Formula, Space group, Case, Method, Calculated least direct gap [eV], experiment
Sr2CdGe2OS6, P-421m, on the r2SCAN structure, r2SCANh, 3.64, band gap 2.95 eV (tetragonal)
InPS4, I-4, -, PBE0, 4.40, band gap 3.44 eV